When B6P (R-3m) is measured, the formation enthalpy is -129.7 kJ/mol (298 K, from white phosphorus; uncertainty up to 25 kcal/mol; assumed Debye temperature used, vapour equilibrium).
Task: estimate the RPBE result for B6P [R-3m].
Answer: formation energy per atom -0.29 eV atom⁻¹

Measurements on K2Se (Fm-3m) find a volume of 37.69 Å³/atom (diffraction).
Q: What does revTPSS give for antifluorite K2Se?
A: The mean atomic volume is 38.5 Å³ per atom.

Task: estimate the r2SCAN+D4 result for zircon-type HoVO4.
Answer: formation energy per atom -3.36 eV atom⁻¹

In experiments on ZrN (Fm-3m), the shear modulus is 153 GPa (rock salt, average shear modulus), the Young's modulus is 510 GPa (fcc), the Poisson's ratio is 0.25, the C11 is 471 GPa (295 K, neutron scattering) and the C12 is 88 GPa (295 K, neutron scattering).
Task: estimate the BEEF-vdW result for rock-salt ZrN.
Answer: shear modulus (isotropic average) 144 GPa, tensile modulus (isotropic) 362 GPa, Poisson's ratio (polycrystalline average) 0.254, elastic constant C11 520 GPa, elastic constant C12 108 GPa and elastic constant C13 108 GPa

Task: estimate the LC-ωPBE result for FeGa3 [P42/mnm] (on the r2SCAN structure).
Answer: theoretical minimum direct energy gap 5.55 eV

Experiment gives AgNbO3 (Pbcm) a = 5.546, b = 5.603, c = 15.636 Å (292 K, diffraction, on the paper's own axes).
Q: What does DFT-LDA give for AgNbO3 [Pbcm]?
A: The unit-cell parameter a is 5.445 angstrom, the unit-cell parameter b is 5.538 angstrom and the c is 15.385 angstrom.

In experiments on YB2 (P6/mmm), a = 3.3 Å (AlB2 type).
Q: What does r2SCANh give for AlB2-type YB2?
A: The unit-cell parameter a is 3.296 angstrom and the c is 3.861 angstrom.

In the lab, CoO (Fm-3m) shows a static permittivity of 12.9 (single crystal, 298 K, dielectric measurement).
Q: What does PBE+U give for rock-salt CoO [Fm-3m]?
A: The static εr is 17.4.

When LiClO4 (Pnma) is measured, the volume is 11.91 Å³/atom (173 K, diffraction).
Q: What does PET-OMATPES (a learned potential that was trained on r2SCAN), at its own relaxed structure and not DFT's give for LiClO4 [Pnma]?
A: The mean atomic volume is 11.5 Å³ per atom.

In experiments on TbPO4 (I41/amd), the highest zone-centre phonon is 1048 cm⁻¹ (295 K, micro-Raman).
Q: What does HSEsol give for zircon-type TbPO4 (remark: without LO-TO splitting)?
A: The highest Γ-point phonon frequency is 1088 cm^-1.

As measured, Ba6Al4(B6O13)(B6O14)(BO3)2 (P-1) has a volume of 12.44 Å³/atom (290 K, diffraction).
Q: What does MS2 give for Ba6Al4(B6O13)(B6O14)(BO3)2 [P-1]?
A: The mean atomic volume is 12.5 Å³ per atom.

When Ni3Sn4 (C2/m) is measured, the formation enthalpy is -168 kJ/mol (298 K).
Task: estimate the rev-vdW-DF2 result for Ni3Sn4 [C2/m].
Answer: formation energy per atom -0.24 eV atom⁻¹

As measured, IrSi3 (P63mc) has a volume of 13.57 Å³/atom (diffraction).
Q: What does r²SCAN give for IrSi3 [P63mc]?
A: The mean atomic volume is 15.4 Å³ per atom.

Experiment gives GeO2 (P3121) a band gap of 6.6 eV (hexagonal, quartz type).
Task: estimate the rVV10 result for hexagonal GeO2.
Answer: theoretical VBM–CBM gap 2.83 eV

Experiment gives Al (Fm-3m) a C44 of 28.4 GPa (cubic, single crystal).
Q: What does r2SCANh give for Al [Fm-3m]?
A: The elastic constant C33 is 153 GPa, the elastic constant C44 is 46.9 GPa and the elastic constant C66 is 46.9 GPa.

Experimentally, PbHfO3 (Pbam) has a volume of 14.12 Å³/atom (diffraction).
Task: estimate the PBE+D3 result for antiferroelectric orthorhombic PbHfO3.
Answer: mean atomic volume 14.2 Å³ per atom